- copper oxysulfate [C2/m]: LDA (remark: in its own antiferromagnetic order) net moment 0.0 μB/atom; vs experiment: CuS0.5O2.5 (alloy, C2/m): saturation moment per atom 0.0575 μB (along b, 1.5 K, neutron diffraction)
- Mn15Si26 [I-42d]: RPBE net moment 0.0 μB/atom